Simulation summary

Cr2 Mo1 Na3 O6 (#12) by DFT (r2SCAN) (remark: the magnetic order is undecided) → largest atomic magnetic moment 2.38 Bohr magnetons, μ<sub>0M</sub> 0.28 T, E(lowest non-FM order) − E(FM) -140 meV per magnetic atom
Ge2 Mn5 Na2 O10 (#5) by r2SCAN+U → largest atomic magnetic moment 4.01 Bohr magnetons, μ<sub>0M</sub> 0.22 T, E(lowest non-FM order) − E(FM) -119 meV per magnetic atom
Au1 Gd3 Mg1 Pt1 (#156) by DFT (r2SCAN) → largest atomic magnetic moment 7.21 Bohr magnetons, μ<sub>0M</sub> 1.80 T, abs(P(E<sub>F</sub>)) 16 %, E(lowest non-FM order) − E(FM) 1 meV per magnetic atom
B1 Li1 Mn1 O3 (#9) by r2SCAN+U → largest atomic magnetic moment 4.03 Bohr magnetons, μ<sub>0M</sub> 0.00 T, E(lowest non-FM order) − E(FM) -31 meV per magnetic atom
La2 Ni1 O6 Tc1 (#14) by r2SCAN+U → largest atomic magnetic moment 1.68 Bohr magnetons, μ<sub>0M</sub> 0.00 T, E(lowest non-FM order) − E(FM) -14 meV per magnetic atom
MnGeO3 (C2/c) by DFT (r2SCAN) → largest atomic magnetic moment 4.17 Bohr magnetons, μ<sub>0M</sub> 0.00 T, E(lowest non-FM order) − E(FM) -26 meV per magnetic atom [experiment: ordered moment = 4.29 μB (for Mn, 4 K, neutron powder diffraction)]
B2 Os3 U1 (#191) by DFT (PBE) → largest atomic magnetic moment 1.24 Bohr magnetons, μ<sub>0M</sub> 0.00 T, abs(P(E<sub>F</sub>)) 0.0 %, E(lowest non-FM order) − E(FM) -4 meV per magnetic atom
F18 Fe7 Na2 (#1) by r2SCAN+U → largest atomic magnetic moment 4.05 Bohr magnetons, μ<sub>0M</sub> 0.21 T, E(lowest non-FM order) − E(FM) -7 meV per magnetic atom
Cu4NiGe2S7 (C2) by DFT (r2SCAN) → largest atomic magnetic moment 1.20 Bohr magnetons, μ<sub>0M</sub> 0.00 T, abs(P(E<sub>F</sub>)) 0.0 %, E(lowest non-FM order) − E(FM) -11 meV per magnetic atom
K1 Mn1 P1 (#129) by DFT (r2SCAN) → largest atomic magnetic moment 3.91 Bohr magnetons, μ<sub>0M</sub> 0.00 T, E(lowest non-FM order) − E(FM) -456 meV per magnetic atom [experiment: ordered moment = 3.96 μB (powder, for Mn, 12 K, neutron diffraction)]
Mn2 O4 Zn1 (#141) by DFT (r2SCAN) → largest atomic magnetic moment 3.23 Bohr magnetons, μ<sub>0M</sub> 0.00 T, E(lowest non-FM order) − E(FM) -68 meV per magnetic atom
γ′-Ni<sub>4</sub>N by DFT (r2SCAN) → largest atomic magnetic moment 1.10 Bohr magnetons, abs(P(E<sub>F</sub>)) 0.0 %
As1 Ba5 Sb3 (#193) by DFT (r2SCAN) → largest atomic magnetic moment 0.24 Bohr magnetons, μ<sub>0M</sub> 0.04 T, abs(P(E<sub>F</sub>)) 17 %, E(lowest non-FM order) − E(FM) 7 meV per magnetic atom
Cu1 Mn2 Ni2 (#107) by DFT (r2SCAN) → largest atomic magnetic moment 3.74 Bohr magnetons, μ<sub>0M</sub> 1.74 T, abs(P(E<sub>F</sub>)) 21 %, E(lowest non-FM order) − E(FM) 16.9 meV per magnetic atom
FeNiP (Pnma) by DFT (PBE) → largest atomic magnetic moment 1.60 Bohr magnetons, μ<sub>0M</sub> 0.00 T, abs(P(E<sub>F</sub>)) 0.0 %, E(lowest non-FM order) − E(FM) -41 meV per magnetic atom
Mn2Ru (Pnma) by DFT (r2SCAN) → largest atomic magnetic moment 3.59 Bohr magnetons, μ<sub>0M</sub> 0.00 T, abs(P(E<sub>F</sub>)) 0.0 %, E(lowest non-FM order) − E(FM) -353 meV per magnetic atom